Calculated properties

With TASK, we obtain for half-Heusler ScPtSb (-3% isotropic strain within the (110) plane) a computed smallest direct gap of 1.186 eV. With HISS, we obtain for ZrSnSe3Te in P3m1 (fixed ZrPtSe3Te cell) a computed energy gap of 0.00 eV. Calculations on La2Pt2Al in Immm (fixed La2Ni2Al cell) with MS-B86bl yield a near-Fermi-level density of states (DOS, window half-width ≈ 0.2 eV) of 0.634 states/eV per atom. Calculations on ordered Cd0.5Zn0.5Se in R3m (+2% isotropic strain within the (0001) plane) with PBEsol on HSE06 bands + spin-orbit coupling (remark: doubtful) yield an electron mobility averaged over all directions at 300 K of 659.3 cm²/Vs, a μn (∥ strain plane, avg., 300 K) of 657.1 cm²/Vs, a cross-plane electron mobility (normal to the strained plane, 300 K) of 663.7 cm²/Vs, a hole mobility μh at 300 K (averaged over directions) of 37.24 cm²/Vs, a 300 K average hole mobility in the plane of the applied strain of 37.82 cm²/Vs and a hole mobility μ⊥ at 300 K (perpendicular to the strain plane) of 36.09 cm²/Vs. With HSE06, we obtain for ordered Sn0.375Ge0.375Si0.25 in P3m1 a computed energy gap of 0.00 eV. With LDA, we obtain for β-Sn (-2% isotropic strain within the (110) plane) a near-Fermi-level density of states (DOS, window half-width ≈ 0.2 eV) of 0.478 states/eV per atom, a mean magnitude of the group velocity on the Fermi surface of 12.70 10⁵ m/s, a directionally averaged bare plasma frequency of 9.442 eV, a (ρλ)_avg over directions of 8.035 10⁻¹⁶ Ω m², an elastic strain energy of 7.880 meV per atom and a ⟨σ∥⟩ (tension positive) of -2.288 GPa. With Stillinger-Weber (force field), we obtain for Cd7S2Se2Te3 in R3m (fixed Hg7S2Se2Te3 cell) (remark: without LO-TO splitting) a highest phonon wavenumber at q = 0 (without LO–TO splitting) of 346 cm⁻¹. With PET-MAD-S 1.6+D3(BJ) (machine-learned potential), we obtain for Ag2CdZrS4 in I-42m a lowest ω_opt(Γ) (< 0 if imaginary) of 35.09 cm⁻¹. With HSE06, we obtain for SrCaMgPAs in Cmc2_1 a mean atomic volume of 26.0 A^3/atom. Calculations on Mo5Pt in Cmmm with PBEsol (remark: without LO-TO splitting) yield a highest phonon wavenumber at q = 0 (without LO–TO splitting) of 242 cm⁻¹. Calculations on Mg4LaY in F-43m (-3% biaxial strain in the (110) plane) with r2SCAN yield a near-Fermi-level density of states (DOS, window half-width ≈ 0.2 eV) of 0.881 states/eV per atom, an elastic strain energy of 12.89 meV per atom and a ⟨σ∥⟩ (tension positive) of -2.632 GPa. With PBEsol, we obtain for In5As2Sb3 in R3m (+0.75% biaxial strain in the (11-20) plane) an elastic strain energy of 0.884 meV per atom and a ⟨σ∥⟩ (tension positive) of 0.607 GPa. Calculations on HfNbRuN3 in P312 with optB86b-vdW yield an E_form of -0.89 eV atom⁻¹. With HSE12s, we obtain for Hf2Zr4BC3 in C2 a computed energy gap of 0.00 eV. Calculations on Cu2GeS2Te in Imm2 (+2% axial strain along [010] at fixed cross-section) with SevenNet-l3i5 (machine-learned potential) (remark: without LO-TO splitting) yield a highest phonon wavenumber at q = 0 (without LO–TO splitting) of 307 cm⁻¹. With MACE-MPA-0 (machine-learned potential), we obtain for Ti3VC2N2 in Cmmm (remark: without LO-TO splitting) a highest phonon wavenumber at q = 0 (without LO–TO splitting) of 702 cm⁻¹. Calculations on Ti2RhPtGa2 in P-6m2 (+2.4% isotropic strain within the (0001) plane) with SevenNet-l3i5 (machine-learned potential) yield an elastic strain energy of 14.58 meV per atom and a ⟨σ∥⟩ (tension positive) of 6.178 GPa. With DD-r2SCANH, we obtain for Al3P2As in Imm2 (under 1 GPa pressure) a computed energy gap of 2.34 eV. With LDA, we obtain for ordered Cd0.25Zn0.75Se in R3m a computed energy gap of 0.72 eV. As measured, Cd0.25Zn0.75Se (alloy, F-43m) has a band gap of 2.46 eV (film, 15 K, photoluminescence). Calculations on ordered MgAs0.5P1.5 in C2 with HSEsol+SOC yield a computed energy gap of 1.76 eV. Calculations on NbIr3 in P63/mmc with r2SCAN+rVV10 (remark: doubtful) yield a near-Fermi-level density of states (DOS, window half-width ≈ 0.2 eV) of 0.329 states/eV per atom. Calculations on ZnInAlSe4 in I-4 with HSE06 yield a mean atomic volume of 26.3 A^3/atom. Calculations on CaPt3Ga4 in P4/mmm with PET-OMAD-S (machine-learned potential) yield a c44 of 24.51 GPa, a ν (Hill average) of 0.425, a polycrystalline longitudinal sound velocity of 3.550 km s⁻¹, an aggregate shear-wave velocity VS of 1.280 km s⁻¹ and a Debye temperature derived from elastic moduli of 164.5 K. With r2SCAN+SOC, we obtain for SrNi2As2 in P-3m1 a near-Fermi-level density of states (DOS, window half-width ≈ 0.2 eV) of 0.584 states/eV per atom.